Computed values

* TiMn3P6Te2O24 (space group R3): r2SCAN+U volume 13.5 Å³/atom
* LaP5O14 (space group P1): DFT-r2SCAN volume 13.9 Å³/atom
* GaIrYLa (space group Amm2): DFT-r2SCAN volume 24.2 Å³/atom
* CoFeSe2 (space group P-4m2): r2SCAN+rVV10 volume 20.2 Å³/atom
* PtAgLa2O6 (space group C2/m): DFT-r2SCAN volume 13.8 Å³/atom
* Sn4PTe2Se (space group P2/m): r2SCAN+rVV10 volume 27.4 Å³/atom
* LiFeH2P2O6 (space group I-42d): r2SCAN+U volume 11.7 Å³/atom [measured: volume 11.66 Å³/atom (293 K, diffraction)]
* Sr2AuZn4Ge3 (space group P-4m2): DFT-r2SCAN volume 20.2 Å³/atom
* Al2Pt9Nb (space group P4/mmm): DFT-r2SCAN volume 15.1 Å³/atom
* MnZn3Te4 (space group P-43m): r2SCAN+rVV10 volume 28.9 Å³/atom
* TiRhIn (space group P-62m): DFT-r2SCAN volume 16.9 Å³/atom
* Ba2Te2Se5 (space group Imma): r2SCAN+rVV10 volume 35.0 Å³/atom
* Ti3Sb (space group I4/mcm): DFT-r2SCAN volume 18.2 Å³/atom [measured: Ti3Sb (Pm-3n): volume 17.76 Å³/atom (diffraction)]
* Rh2Nb5Ta4 (space group C2/m): DFT-r2SCAN volume 17.2 Å³/atom
* Al11Ti5 (space group P4mm): DFT-r2SCAN volume 15.7 Å³/atom
* Ni4TiZr2As4 (space group Pm): DFT-r2SCAN volume 15.6 Å³/atom
* PdCo2Nb (space group P4/mmm): DFT-r2SCAN volume 13.1 Å³/atom
* Y6Si2PSe3 (space group C2/m): DFT-r2SCAN volume 24.4 Å³/atom
* V7S8 (space group C2): DFT-r2SCAN volume 16.1 Å³/atom
* In2Au15Y2 (space group R-3m): DFT-r2SCAN volume 20.0 Å³/atom
* V3Nb2Ge (space group R-3m): DFT-r2SCAN volume 15.0 Å³/atom
* PaPb2K3Te6 (space group C2/m): r2SCAN+rVV10 volume 36.9 Å³/atom
* Chevrel-phase Mo6KS8: DFT-r2SCAN volume 19.7 Å³/atom
* Ag6RhBa8 (space group R-3): DFT-r2SCAN volume 39.4 Å³/atom